{"compound": "L12 Cu3Ag", "system": "+2% biaxial strain in the (001) plane", "method": "EAM (force field)", "remark": "without LO-TO splitting", "highest Γ-point phonon frequency [1/cm]": 232}
{"compound": "CuAu-type CuInS2", "system": "-1% uniaxial strain along [100]", "method": "PBEsol", "remark": "without LO-TO splitting", "highest Γ-point phonon frequency [1/cm]": 305, "measured": "unstrained CuInS2 (I-42d): highest zone-centre phonon 328 cm⁻¹ (infrared spectroscopy)"}
{"compound": "rhombohedral Co3PtSi4", "space_group": "R3", "method": "SevenNet-l3i5 (machine-learned potential)", "remark": "without LO-TO splitting", "highest Γ-point phonon frequency [1/cm]": 388}
{"compound": "cubic PdGeAs", "space_group": "F-43m", "system": "on the lattice of NiGeAs", "method": "MACE-MPA-0 (machine-learned potential)", "remark": "without LO-TO splitting", "highest Γ-point phonon frequency [1/cm]": 199}
{"compound": "hexagonal InCuAl2O4", "space_group": "P-6m2", "system": "on the lattice of InCuGa2O4", "method": "PET-OMAD-S (machine-learned potential)", "remark": "without LO-TO splitting", "highest Γ-point phonon frequency [1/cm]": 710}
{"compound": "monoclinic Ir2PtNiSi4", "space_group": "Pm", "method": "PET-OMat-S (machine-learned potential)", "remark": "without LO-TO splitting", "highest Γ-point phonon frequency [1/cm]": 441}
{"compound": "tetragonal NaSr2SiI", "space_group": "P4mm", "system": "+6.75% shear strain between [100] and [001]", "method": "PET-MAD-S 1.6 (machine-learned potential)", "remark": "without LO-TO splitting", "highest Γ-point phonon frequency [1/cm]": 277}
{"compound": "orthorhombic HfWTi2O8", "space_group": "Cmm2", "method": "PET-OMat-S (machine-learned potential)", "remark": "without LO-TO splitting", "highest Γ-point phonon frequency [1/cm]": 749}
{"compound": "elpasolite Cs2LiLaI6", "method": "r²SCAN", "remark": "without LO-TO splitting", "highest Γ-point phonon frequency [1/cm]": 181}
{"compound": "orthorhombic TaCrN2", "space_group": "Pmm2", "method": "PET-OMat-S (machine-learned potential)", "remark": "without LO-TO splitting", "highest Γ-point phonon frequency [1/cm]": 651}
{"compound": "wurtzite GaP", "system": "+3% biaxial strain in the (0001) plane, other dimensions held", "method": "PBE", "remark": "without LO-TO splitting", "highest Γ-point phonon frequency [1/cm]": 338, "measured": "unstrained GaP (F-43m): highest zone-centre phonon 364.2 cm⁻¹ (far-infrared ellipsometry)"}
{"compound": "cubic Ag2SeBr6", "space_group": "Fm-3m", "method": "PET-MAD-S 1.6 (machine-learned potential)", "remark": "without LO-TO splitting", "highest Γ-point phonon frequency [1/cm]": 236}
{"compound": "4H-ZnS", "space_group": "P6_3mc", "system": "+1.6% biaxial strain in the (0001) plane", "method": "Stillinger-Weber (force field)", "remark": "without LO-TO splitting", "highest Γ-point phonon frequency [1/cm]": 468, "measured": "unstrained ZnS (F-43m): highest zone-centre phonon 278 cm⁻¹ (at 16 K, by Raman scattering)"}
{"compound": "tetragonal ThPt2Si2", "space_group": "P4/nmm", "system": "-2% biaxial strain in the (001) plane", "method": "PBEsol", "remark": "without LO-TO splitting", "highest Γ-point phonon frequency [1/cm]": 391}
{"compound": "B4N3P", "space_group": "Imm2", "method": "GFN1-xTB (tight binding)", "remark": "without LO-TO splitting", "highest Γ-point phonon frequency [1/cm]": 1497}
{"compound": "tetragonal PbTiO2Se", "space_group": "P4/mmm", "system": "on the lattice of PbTiO2S", "method": "r²SCAN", "remark": "without LO-TO splitting", "highest Γ-point phonon frequency [1/cm]": 390}